Simulation summary

crystal & space group & system & theory & remark & result & measured \\
\hline
Cs2MoNaF6 & Fm-3m & biaxial ε∥ = -1.2%, (111) plane & PET-OMat-S (machine-learned potential) & - & volume per atom 18.1 Å³/atom & - \\
Sn4Ge4Se7Te & Pm & - & rVV10 & doubtful & CBM effective mass 0.20 mₑ & - \\
SrCrSi3O9 & Cc & - & r²SCAN & - & net spin moment 0.14 μB/atom & - \\
fluorite-type LuH2 & Fm-3m & biaxial ε∥ = +1.5%, (110) plane & DFT-LDA & - & D(E) averaged from about 0.2 eV below to about 0.2 eV above EF 0.196 states/eV per atom; avg. Fermi velocity vF 7.033 10⁵ m/s; E(ε) − E(0) 2.953 meV atom⁻¹; mean in-plane stress σ∥ (positive = tensile) 3.191 GPa & - \\
ordered W0.25Mo0.75S2 & P-6m2 & - & PBE+D3(BJ) & - & volume per atom 17.3 Å³/atom & - \\
NaSrP & P-62m & +0.5% biaxial strain in the (0001) plane & GLLB-SC & - & calculated minimum vertical band gap 3.020 eV & - \\
SiWO5 & I4mm & - & HSE06@PBE & - & calculated minimum vertical band gap 3.554 eV & - \\
ordered Si0.5Sn0.5 & Cm & - & rSCAN & doubtful & D(E) averaged from about 0.2 eV below to about 0.2 eV above EF 0.036 states/eV per atom & - \\
BiSbSe3 & - & 2D slab & GGA-PBEsol & - & ionisation energy 5.57 eV & - \\
Sb2S3 & R-3m & +1% biaxial strain in the (0001) plane, other dimensions held & mBJ & - & calculated band gap Eg 0.70 eV & unstrained Sb2S3 (Pnma): band gap = 1.78 eV (298 K, direct) \\
orthorhombic LaScO3 & Pnma & +3% uniaxial strain along [100] & GGA-PBEsol & - & volume per atom 13.2 Å³/atom & unstrained LaScO3 (Pnma): volume = 13.31 Å³/atom (diffraction) \\
Sr2HfTiO6 & I4/m & - & GGA-PBE & doubtful & hole conductivity effective mass (directional harmonic mean) 2.129 mₑ & - \\
Au3Al2GaS6 & Cm & - & PET-OMat-S (machine-learned potential) & - & E_form -0.40 eV atom⁻¹ & - \\
maricite-type MgAgVO4 & - & - & r²SCAN & - & net spin moment 0.00 μB/atom & - \\
L10 NiFe & - & under uniaxial strain of +1.5% in the [001] direction & GGA-PBE & - & volume per atom 11.4 Å³/atom & unstrained NiFe (P4/mmm): volume = 11.49 Å³/atom (diffraction) \\
Ga3AlP3As & Amm2 & under uniaxial strain of -1.2% in the [100] direction & GGA-PBE & - & volume per atom 21.4 Å³/atom & - \\
YScAlN3 & Imm2 & - & r²SCAN & doubtful: it includes the strain energy of another functional's geometry & E_form -1.68 eV atom⁻¹ & - \\
Sr2Cu3O4Br2 & I4/mmm & under uniaxial strain of +0.5% in the [001] direction & vdW-DF & - & net spin moment 0.00 μB/atom & - \\
ordered PtGe0.25Si0.75 & R3m & - & GGA-PBE & - & volume per atom 15.5 Å³/atom & - \\
HfNb3Si4 & Pm & +2.4% [100] uniaxial strain, lateral dimensions fixed & PET-OMat-S (machine-learned potential) & - & E(ε) − E(0) 9.076 meV atom⁻¹; longitudinal stress in uniaxial tension (+) or compression (−) 7.293 GPa & - \\
BaSrTi2O6 & I4mm & - & MACE-MPA-0+D3(BJ) (machine-learned potential) & - & E_form -3.35 eV atom⁻¹ & - \\
RbAlPBr & Cc & biaxial ε∥ = +0.5%, (100) plane & r²SCAN & - & CBM effective mass 0.31 mₑ & - \\
Si2CGe & R3m & under uniaxial strain of -3% in the [0001] direction & PET-OMat-S (machine-learned potential) & - & volume per atom 15.3 Å³/atom & - \\
Ga2AlSbAs2 & P3m1 & - & MACE-MPA-0 (machine-learned potential) & - & lowest q = 0 optical phonon frequency ν_opt (minus sign if imaginary) 48.17 cm^-1 & - \\
Na3Bi2 & C2/c & under uniaxial strain of -2.4% in the [100] direction & GGA-PBEsol & - & a-axis length 8.287 Å; cell length b 8.903 Å; c-axis lattice parameter 8.245 Å; theoretical density 5.469 g/cm3; mean NN distance 3.174 Å; min. Na–1NN distance 3.248 Å & - \\
zinc-blende GaSb & F-43m & - & GGA-PBEsol & - & GH 30.34 GPa; VRH Young's modulus 75.84 GPa; C11 79.48 GPa; C12 36.00 GPa; C44 37.93 GPa; ν_VRH 0.250 & shear modulus = 35.4 GPa (zincblende, isotropic polycrystal average), Young's modulus = 88 GPa (zincblende, isotropic polycrystal average), C11 = 88.5 GPa (cubic, 298 K), C12 = 40.4 GPa (ZnS type, single crystal, adiabatic), C44 = 43.3 GPa (zincblende, single crystal), Poisson's ratio = 0.3 (sphalerite) \\
CaPbNb2O6 & Amm2 & under uniaxial strain of -1.5% in the [100] direction & GGA-PBEsol & - & D(E) averaged from about 0.2 eV below to about 0.2 eV above EF 0.320 states/eV per atom; E(ε) − E(0) 2.840 meV atom⁻¹; longitudinal stress in uniaxial tension (+) or compression (−) -4.942 GPa & - \\
Nb2S5 & Pbam & at 7.5 GPa & PW91 & - & D(E) averaged from about 0.4 eV below to about 0.4 eV above EF 0.443 states/eV per atom & - \\
Ti3Pd3GeSi2 & P-62m & -3.6% biaxial strain in the (0001) plane & GGA-PBE & - & D(E) averaged from about 0.2 eV below to about 0.2 eV above EF 0.634 states/eV per atom; E(ε) − E(0) 31.91 meV atom⁻¹; mean in-plane stress σ∥ (positive = tensile) -9.796 GPa & - \\
LaZn2 & P6/mmm & under 4 GPa pressure & GGA-PBEsol & - & relative volume variation -6.053 % & - \\
NbW & Cmmm & +0.75% uniaxial strain along [010] & GGA-PBEsol & - & D(E) averaged from about 0.2 eV below to about 0.2 eV above EF 0.613 states/eV per atom; avg. Fermi velocity vF 7.630 10⁵ m/s; E(ε) − E(0) 0.516 meV atom⁻¹; longitudinal stress in uniaxial tension (+) or compression (−) 1.429 GPa & - \\
CdZnMo2O8 & P2 & biaxial ε∥ = +1.6%, (100) plane & PBE0@PBE & - & calculated minimum vertical band gap 4.705 eV & - \\